DFT results

According to r2SCAN+rVV10, Mg2In2Se4S (space group P-3m1) has a linear pressure coefficient of Eg of 44.1 meV/GPa, a calculated band gap volume deformation potential of -1.62 eV, a calculated direct band gap deformation potential ∂Eg,dir/∂ln V of -1.62 eV and a bulk modulus of 36.9 GPa.
According to DFT-r2SCAN, La2MgPdO6 (space group No. 148) has a linear pressure coefficient of Eg of 18.7 meV/GPa, a calculated band gap volume deformation potential of -3.00 eV, a calculated direct band gap deformation potential ∂Eg,dir/∂ln V of -3.00 eV and a bulk modulus of 160 GPa.
According to DFT-r2SCAN, pyrochlore Ca2Sb2O7 has a linear pressure coefficient of Eg of 65.5 meV/GPa, a calculated band gap volume deformation potential of -10.7 eV, a calculated direct band gap deformation potential ∂Eg,dir/∂ln V of -10.7 eV and a bulk modulus of 164 GPa. Experimentally, Ca2Sb2O7 (Imma) has a bulk modulus of 154.6 GPa (295 K, high-pressure X-ray diffraction to 9.23 GPa).
According to DFT-r2SCAN, Ti3GeO8 (space group No. 21) has a linear pressure coefficient of Eg of 2.1 meV/GPa, a calculated band gap volume deformation potential of -0.41 eV, a calculated direct band gap deformation potential ∂Eg,dir/∂ln V of -0.11 eV and a bulk modulus of 196 GPa.